Computed values

Task: estimate the MN12-SX result for trigonal Pb3S2Te (P-3m1).
Answer: calculated bandgap 1.26 eV

Task: estimate the PET-OMat-S (machine-learned potential) result for orthorhombic Cd2Hg2ZnTe5 (Imm2).
Answer: Hill shear modulus 15.13 GPa, VRH Young's modulus 39.60 GPa, Poisson's ratio (Hill) 0.309, polycrystalline longitudinal sound velocity 2.950 km/s, polycrystalline transverse sound velocity 1.552 km/s and Debye temperature from elastic constants 157.7 K

Q: What does CAM-B3LYP give for GePb2Te3 (P-3m1) (at 6 GPa) (remark: without LO-TO splitting)?
A: The highest Γ-point phonon frequency is 163 cm-1.

Q: What does optPBE-vdW give for Ti6PdCu (Pm-3)?
A: The average DOS within approximately ±0.2 eV of the Fermi level is 1.391 states/eV per atom.

Task: estimate the DFT (PBEsol) result for tetragonal Ba3ZnN2O (P4/mmm).
Answer: lowest ω_opt(Γ) (< 0 if imaginary) 45.90 cm-1

Task: estimate the DFT (PBEsol) result for monoclinic GaAlN2 (Cm).
Answer: average volume per atom 10.9 Å³/atom

Q: What does DFT (PBEsol) give for triclinic MgIn2SeS3 (P1)?
A: The average volume per atom is 25.6 Å³/atom.

Task: estimate the HSE06 hybrid DFT result for trigonal TiNbAlC (P-3m1) (remark: doubtful: it includes the strain energy of another functional's geometry).
Answer: E − E(P-6m2) 20.00 meV per atom

Q: What does r2SCAN meta-GGA give for HfThCl8 (I-4m2) (+0.5% biaxial strain in the (110) plane)?
A: The total (electronic + ionic) dielectric constant is 14.8.

Q: What does r2SCAN meta-GGA give for monoclinic LiAgO2 (C2/c)?
A: The calculated bandgap is 1.22 eV.

Q: What does vdW-DF-C09 give for tetragonal RhRu2Al3 (P4/mmm)?
A: The average volume per atom is 13.4 Å³/atom.

Q: What does PBEsol+D3(BJ) give for tetragonal BaAgC2 (P4/mmm) (remark: doubtful)?
A: The Fermi-surface average of v_F is 2.430 10⁵ m/s.

Task: estimate the r2SCAN+SOC result for tetragonal Mo4Cu (I4/m).
Answer: E_f 0.24 eV atom⁻¹

Q: What does r2SCAN meta-GGA give for rhombohedral KAlSbH (R3m)?
A: The calculated bandgap is 2.06 eV.

Q: What does optPBE-vdW give for L10 NiFe (P4/mmm) (+1.5% uniaxial strain along [100])?
A: The average DOS within approximately ±0.2 eV of the Fermi level is 0.660 states/eV per atom, the electron spin polarization in an energy window around E_F is -50.17 %, the highest spin magnetic moment among all atomic sites is 2.638 Bohr magnetons, the elastic strain energy is 2.114 meV per atom and the σ_uniaxial (tensile > 0) is 4.099 GPa.
Experiment gives unstrained NiFe (alloy, Fm-3m) an ordered moment of 2.6 μB (for Fe, neutron diffuse scattering).

Q: What does r2SCAN meta-GGA give for infinite-layer SrCuO2 (+3.6% uniaxial strain parallel to [110])?
A: The e-ph coupling constant is 0.182 and the conduction-electron mean free path at room temperature is 14.66 nm.

Q: What does r2SCAN meta-GGA give for monoclinic Zr4SiGe3 (Pm)?
A: The crystal density is 6.852 g/cm^3, the average distance from each atom to its closest neighbor is 2.671 Å, the lattice constant a is 5.384 Å, the b is 3.880 Å, the unit cell dimension c is 7.087 Å and the angle between the a and c axes of the conventional cell is 90.17 °.

Q: What does PET-OMat-S (machine-learned potential) give for tetragonal KMnF2Cl2 (P4/mmm)?
A: The elastic stiffness constant C44 is 13.92 GPa, the Poisson's ratio (Hill) is 0.288, the polycrystalline longitudinal sound velocity is 5.019 km/s, the polycrystalline transverse sound velocity is 2.739 km/s and the Debye temperature from elastic constants is 328.2 K.

Q: What does AM05 give for trigonal Sc6O (P-31m)?
A: The lowest ω_opt(Γ) (< 0 if imaginary) is 152.7 cm-1.

Q: What does PET-OMat-S (machine-learned potential) give for orthorhombic potassium calcium bromide (Cmcm) (remark: without LO-TO splitting)?
A: The highest Γ-point phonon frequency is 206 cm-1.

Q: What does r2SCAN meta-GGA give for rhombohedral lanthanum ferrite (under biaxial strain of +1.2% in the (0001) plane)?
A: The net magnetic moment μ is 0.99 Bohr magnetons per atom.
In the lab, unstrained LaFeO3 (orthorhombic perovskite, Pnma) shows a saturation moment per atom of 0.0088 μB (single crystal, in a saturating field, weak ferromagnetic moment of canted antiferromagnet, bulk).

Q: What does RS-DDH give for trigonal CsYSe2 (P-3m1)?
A: The calculated E_g^dir is 3.215 eV.

Task: estimate the TPSSh result for Br2ICl (C2/m) (+1.5% biaxial strain in the (001) plane).
Answer: calculated bandgap 2.07 eV

Q: What does LC-ωPBE give for tetragonal CsMgAgTe2 (I-4m2)?
A: The calculated E_g^dir is 7.054 eV.

Q: What does r2SCAN meta-GGA give for tetragonal Li2RaSnSe4 (I-42m)?
A: The lattice constant a is 7.193 Å, the unit cell dimension c is 8.778 Å, the crystal density is 4.933 g/cm^3, the average distance from each atom to its closest neighbor is 2.678 Å and the mean nearest-neighbour (NN) distance of lithium for a coordination number of 4 is 2.684 Å.

Task: estimate the optB88-vdW result for tetragonal HfTi4MoN6 (P4/mmm) (remark: doubtful: it includes the strain energy of another functional's geometry).
Answer: E_f -1.75 eV atom⁻¹

Q: What does MACE-MPA-0+D3(BJ) (machine-learned potential) give for tetragonal CaHfN2 (I-42d) (remark: doubtful: it relaxed to a cell whose proportions differ from the given one's by over 8%)?
A: The Hill shear modulus is 41.92 GPa, the VRH Young's modulus is 112.5 GPa, the elastic stiffness constant C11 is 167.4 GPa, the elastic stiffness constant C12 is 80.86 GPa, the elastic stiffness constant C13 is 106.3 GPa and the elastic stiffness constant C33 is 148.5 GPa.

Q: What does PET-OMAD-S (machine-learned potential) give for orthorhombic CaAuAg (Imm2)?
A: The bulk modulus B_0 is 66 GPa.

Task: estimate the DFT (PBEsol) result for tetragonal BeZn3Te4 (P-4m2) (under biaxial strain of -2.4% in the (100) plane) (remark: without LO-TO splitting).
Answer: highest Γ-point phonon frequency 470 cm-1

Q: What does optB88-vdW give for rhombohedral ZnScAsSe (R3m) (remark: without LO-TO splitting)?
A: The highest Γ-point phonon frequency is 268 cm-1.

Q: What does MS-PBEl give for LiNbO3-type zinc metagermanate?
A: The E_f is -1.42 eV atom⁻¹.

Q: What does DFT (PBEsol) give for orthorhombic Rb4AuBr3 (Cmmm)?
A: The average volume per atom is 40.3 Å³/atom.